Computed values

compound & space group & method & ΔH$_f$ [eV per atom] & experimental value \\
\hline
Ba2BeS2F2 & Ibam & r²SCAN+rVV10 & -2.85 & - \\
RbScW$_2$O$_8$ (rubidium scandium double tungstate) & P2/c & r²SCAN+rVV10 & -2.72 & - \\
LiYO2 & P63/mmc & DFT-HSE06 & -2.94 & - \\
ScHf$_3$C$_4$ & Pm-3m & DFT-r2SCAN & -0.91 & - \\
Lu$_2$PtGa & Fm-3m & DFT-r2SCAN & -0.96 & - \\
Zn$_3$Ge$_5$Re$_4$O$_6$N$_{10}$ & R3m & DFT-r2SCAN & -0.75 & - \\
Ni$_3$O$_4$ & Cmmm & r²SCAN+U & -1.06 & - \\
YZr2O5Cl & P21/c & DFT-r2SCAN & -3.61 & - \\
BiSb$_3$Te$_6$ & R-3m & r²SCAN+D4 & -0.17 & - \\
Sc$_2$Ti$_2$O$_7$ & C2/m & DFT-HSE06 & -3.46 & - \\
CuInTiS4 & P4122 & r²SCAN+rVV10 & -1.01 & - \\
CsLaTa$_2$O$_7$ & Pmc2$_1$ & DFT-HSE06 & -3.06 & - \\
TaIrSi & F-43m & DFT-r2SCAN & -0.84 & - \\
wolframite-type magnesium molybdate & - & DFT-r2SCAN & -2.48 & MgMoO4 (C2/m): formation enthalpy -329.9 kcal/mol (298 K) \\
CdGa$_{35}$Al$_3$N$_{39}$ & R3 & DFT-r2SCAN & -0.67 & - \\
L12 ScPt$_3$ & - & MS2 & -1.06 & formation enthalpy -380 kJ/mol, or -0.98 eV/atom \\
Ba$_{16}$Ag$_{15}$Sb$_{15}$NH & Amm2 & HSEsol & -0.88 & - \\
Tc$_3$Pd$_4$ & P6$_3$/m & DFT-r2SCAN & -0.10 & - \\
Cd$_2$Si$_2$SbAs$_3$ & C2 & r²SCAN+rVV10 & -0.12 & - \\
SiSe$_2$ (silicon(IV) selenide) & P2$_1$/c & HSE06+D3 & -0.49 & SiSe2 (Ibam): formation enthalpy -0.61 eV/atom (298 K, thermochemical tables) \\
tetragonal silicon(IV) sulfide & - & DFT-r2SCAN & -0.74 & SiS2 (Ibam): formation enthalpy -250 kJ/mol (298 K, thermochemical tables) \\
Sr$_3$Ca(O$_2$)$_4$ & I4/mcm & DFT-r2SCAN & -2.10 & - \\
sillenite Bi$_{12}$GaO$_{20}$ & - & DFT-r2SCAN & -1.31 & - \\
LiScZr$_{11}$O$_{23}$ & P1 & DFT-r2SCAN & -3.59 & - \\
RbC$_6$ & P6/mmm & DFT-r2SCAN & -0.01 & - \\
Li$_2$MgGeSe$_4$ & I-42m & DFT-r2SCAN & -1.05 & - \\
GeCl$_2$ (germanous chloride) & P-3m1 & r²SCAN+rVV10 & -0.87 & - \\
La$_7$Pd$_3$ & P6$_3$mc & DFT-r2SCAN & -0.53 & - \\
AgAu2Sc2InO6 & C2/m & HSEsol & -1.96 & - \\
KHf$_4$Ta$_2$Sb$_3$S$_{18}$ & C2/m & DFT-r2SCAN & -1.20 & - \\
CsLa2SbTe2 & P-3m1 & r²SCAN+rVV10 & -1.67 & - \\
La$_3$CSb & P4/mbm & DFT-r2SCAN & -0.72 & - \\